Simulation summary

Compound  Space group  expt.  Functional  Volume [Å³/atom]
211 MAX phase AlTi2C  -  -  LAK  14.1
thenardite-type cadmium orthosilicate  -  -  B3LYP  13.0
C14 ScFe2  P63/mmc  ScFe2 (Fd-3m): volume = 14.53 Å³/atom (diffraction)  PBE  14.0
hexagonal PbTaSe2 (lead tantalum selenide)  P-6m2  volume = 23.96 Å³/atom (diffraction)  PBE+D3  23.8
tetragonal Cr5B3 (chromium boride)  I4/mcm  volume = 9.18 Å³/atom (diffraction)  HSEsol  9.1
monoclinic silver orthovanadate  C2/c  volume = 14.55 Å³/atom (153 K, diffraction)  LAK  15.5
hexagonal Lu5Si3 (lutetium silicide)  P63/mcm  volume = 22.35 Å³/atom (diffraction)  PBEsol  21.7
CsCl-type CsI  Pm-3m  volume = 47.62 Å³/atom (diffraction)  r2SCAN+D3  47.5
CrB-type scandium monosilicide  -  -  revPBE  18.5
rock-salt AgBr  Fm-3m  volume = 24.04 Å³/atom (diffraction)  rev-vdW-DF2  23.9
BiCu3S3  P212121  volume = 19.26 Å³/atom (diffraction)  revPBE  20.9
alpha-Zn3P2  P42/nmc  volume = 18.59 Å³/atom (diffraction)  HSE06+D3  17.8
LaNiO2  P4/mmm  -  BLYP  13.9
NaYTe4O10  P42/nbc  volume = 16.82 Å³/atom (298 K, diffraction)  PBE+D3  16.9
skutterudite cobalt triphosphide  -  volume = 14.33 Å³/atom (diffraction)  BLYP  15.3
monoclinic Ba2GaSe4 (barium gallium selenide)  P21/c  -  MS2  30.9